With r²SCAN+rVV10, we obtain for LuYCu2Te4 (P2/m) a mass density of 6.87 g/cm³, a formation energy ΔE_cp relative to the most competing phases of 26 meV/atom and an E_coh per atom of 4.41 eV/atom.
With r²SCAN, we obtain for CsFeZnAs2 (P4/nmm) a magnetic moment of 0.00 μB per atom.
Calculations on PbCrO(BO3) (Pnma) with r²SCAN yield a magnetic moment of 0.00 μB per atom.
With r²SCAN, we obtain for CsCu2H3 (Cmcm) an average volume per atom of 17.3 Å³/atom.
Calculations on SrMgSe2 (R-3m) with r²SCANh yield an average volume per atom of 25.2 Å³/atom.
Calculations on Sr2Cu(OH)6 (P2_1/c) with a study of an altermagnet's splitting in HSE06 (with r²SCAN's k-mesh correction) (remark: from a coarse k-mesh) yield a mean AM spin splitting at the HSE06 level of 0.020 eV.
Calculations on CaBeSiO4 (Cc) with r²SCAN yield a mass density of 3.01 g/cm³, a formation energy ΔE_cp relative to the most competing phases of 27 meV/atom and an E_coh per atom of 6.30 eV/atom.
Calculations on MgPb5 (R-3) with r²SCAN yield a mass density of 9.81 g/cm³, a formation energy ΔE_cp relative to the most competing phases of 64 meV/atom, an E_coh per atom of 2.61 eV/atom and a Fermi-level density of states of 0.42 per eV per atom.
Calculations on Pb2MnF6 (I4/mmm) with r²SCAN+U yield a mass density of 7.49 g/cm³ and a formation energy ΔE_cp relative to the most competing phases of 44 meV/atom. In experiments on Pb2MnF6 (tetragonal, P42/nbc), the density is 7.1 g/cm³ (powder, pycnometry).
With r²SCAN+U, we obtain for Ag2Cr4O13 (P1) an average volume per atom of 15.4 Å³/atom.
With r²SCAN, we obtain for LiUN2 (I41/amd) an average volume per atom of 13.4 Å³/atom. In the lab, LiUN2 (I41/amd) shows a volume of 13.31 Å³/atom (diffraction).
Calculations on Ca2Ir2Ge (C2/c) (no spin) with r²SCAN yield a bulk modulus B_0 of 100 GPa.